ordered Li$_2$CdSn$_{0.5}$Ge$_{0.5}$S$_4$ in No. 6, at 0.5 GPa by r²SCAN -> atomic volume 21.8 A^3/atom
bcc Rb by r²SCAN -> atomic volume 94.6 A^3/atom [observed: volume 88.14 Å³/atom (77 K, diffraction)]
ScB$_7$N$_8$ in No. 8 by SevenNet-0+D3(BJ) (machine-learned potential) -> atomic volume 9.3 A^3/atom
FeCo2Ni in C2/m by EAM (force field) -> atomic volume 11.2 A^3/atom
Pb2ZrNbO6 in Fm-3m, +0.8% biaxial strain in the (001) plane by PET-MAD-S 1.6 (machine-learned potential) -> atomic volume 14.0 A^3/atom
Cd$_2$AsPTe$_6$ in No. 8, -1.5% uniaxial strain along [010] by rev-vdW-DF2 -> atomic volume 32.5 A^3/atom
InAl3N4 in Pm, +3% biaxial strain in the (001) plane by GGA-PBE -> atomic volume 12.4 A^3/atom
ordered HgSe$_{0.5}$Te$_{0.5}$ in No. 160, at 6 GPa by GGA-PBE -> atomic volume 30.0 A^3/atom